Calculated properties

With PBEsol, we obtain for BaHfN2 [R3m] (-2.4% biaxial strain in the (0001) plane) a calculated smallest direct gap of 2.030 eV. In experiments on unstrained BaHfN2 (P4/nmm), the smallest direct gap is 2.18 eV (298 K, diffuse reflectance). Calculations on HfZr2SiO8 [Pmm2] with PBE yield a hole mass (harmonic mean over directions) of 1.454 m_e. With PBEsol, we obtain for ZrTiSiGe [Pmm2, orthorhombic] (-3% strain applied along the [100] axis) a longest distance from Ge to its first shell of neighbours of 3.077 Å and a mean transverse strain of 1.170 %. Calculations on Fe4RhCo3 [P4/mmm] with PBE yield a density of states within about 0.2 eV of the Fermi level of 0.748 states/eV per atom, a spin polarisation near the Fermi level of -59.88 % and a largest spin moment on one atom of 2.858 μB. Calculations on Mo4SSe7 [P3m1] with r²SCAN+rVV10 (remark: doubtful: it includes the strain energy of another functional's geometry) yield a formation energy of -0.78 eV per atom. With PBE, we obtain for ZrTaSiGe [Pmmm, orthorhombic] a lattice constant a of 3.780 Å, a lattice constant b of 4.878 Å, a lattice constant c of 7.622 Å, a density of 8.812 g/cm³, a mean distance to the nearest neighbour of 2.673 Å and a shortest distance from Si to its first shell of neighbours of 2.658 Å. Calculations on WS2 [P63/mmc] (-3% biaxial strain in the (0001) plane, other dimensions held) with GFN1-xTB (tight binding) yield a calculated smallest direct gap of 2.454 eV. In the lab, unstrained WS2 (P63/mmc) shows a smallest direct gap of 1.97 eV (spectroscopic ellipsometry). Calculations on intermetallic NiAgCu [P3m1, trigonal] with PBEsol yield a calculated band gap of 0.00 eV. Calculations on cobalt zinc oxide (CoZn2O3) [Cm, monoclinic] with PBEsol yield a magnetic moment of 0.00 μB per atom. With PBEsol, we obtain for α-cristobalite silicon(IV) oxide (at p = 12 GPa) a change in volume of -30.38 %. Calculations on SnGe3Si2N8 [Pm] (+1.6% biaxial strain in the (001) plane) with PBEsol yield a lattice constant a of 8.071 Å, a lattice constant b of 3.126 Å, a lattice constant c of 8.039 Å, a density of 4.771 g/cm³, a mean distance to the nearest neighbour of 1.806 Å and a shortest distance from Si to its first shell of neighbours of 1.743 Å. Calculations on tin silicide (SnSi5) [P3m1, trigonal] (+0.5% (0001) biaxial strain) with PBEsol (remark: doubtful: the gap is so narrow that the bands may be crossed or inverted) yield a calculated smallest direct gap of 0.316 eV.